First-principles data

vanadium disulfide (VS2) in P4_2/mnm, No. 136
functional: r2SCAN meta-GGA
cell volume per atom: 17 A^3/atom

Y2ScGa6 in P6/mmm, No. 191
functional: HSE06 hybrid DFT
cell volume per atom: 20 A^3/atom

ordered AlP0.5As0.375Sb0.125 in P3m1, No. 156, uniaxial strain ε = -2.25% along [11-20]
functional: SevenNet-0 (machine-learned potential)
cell volume per atom: 23 A^3/atom

Ti3Pt in P6_3/mmc, No. 194
functional: HSE12s
cell volume per atom: 16 A^3/atom
experimental value: Ti3Pt (Pm-3n): volume 15.91 Å³/atom (diffraction)

ordered Cd0.25Zn0.75S0.25Se0.75 in P3m1, No. 156
functional: PET-MAD-S 1.6 (machine-learned potential)
cell volume per atom: 23 A^3/atom

SrCa2LaRh in P4/mmm
functional: MS-B86bl
cell volume per atom: 38 A^3/atom

tetragonal barium tungstate, (001)-plane biaxial strain: +3%
functional: PET-OMat-S (machine-learned potential)
cell volume per atom: 18 A^3/atom

ordered Zr0.25Ti0.75F2 in R3m, No. 160
functional: PET-MAD-S 1.6+D3(BJ) (machine-learned potential)
cell volume per atom: 12 A^3/atom

Al5N2As3 in R3m, No. 160, P = 3 GPa
functional: HSE06 hybrid DFT
cell volume per atom: 17 A^3/atom

TlTaF6 in R-3, No. 148
functional: rev-vdW-DF2
cell volume per atom: 26 A^3/atom

chalcopyrite CdGeP2 in I-42d, -1% biaxial strain in the (110) plane
functional: HSE06 hybrid DFT
cell volume per atom: 22 A^3/atom
experimental value: unstrained CdGeP2 (I-42d): volume 22.15 Å³/atom (diffraction)

La2Co2O3S2 in I4/mmm, No. 139
functional: r2SCAN meta-GGA
remark: not the ground state
cell volume per atom: 16 A^3/atom